rhombohedral Zr3N2 in R-3m
functional: GGA-PBEsol
average volume per atom: 14.2 Å3/atom

orthorhombic TiNb in Cmmm
functional: MACE-MPA-0 (machine-learned potential)
remark: doubtful: it relaxed to a cell whose proportions differ from the given one's by over 8%
average volume per atom: 17.7 Å3/atom

tetragonal SrGaN in P4/nmm
functional: r2SCAN+D3(BJ)
average volume per atom: 18.4 Å3/atom

orthorhombic ordered Mg0.25Cd0.25Zn0.5O in Pmm2
functional: vdW-DF2
average volume per atom: 13.9 Å3/atom

rhombohedral Ta2W4Nb in R-3m
functional: SOGGA
average volume per atom: 16.3 Å3/atom

tetragonal In2AsN in P4/mmm, at 2 GPa
functional: r2SCAN+SOC
average volume per atom: 17.8 Å3/atom

rhombohedral LaZnAsO in R-3m
functional: r²SCAN
average volume per atom: 19.5 Å3/atom

B1 zirconium(IV) carbide
functional: r²SCAN
average volume per atom: 13.1 Å3/atom
experimental value: volume = 12.98 Å³/atom (298 K, diffraction)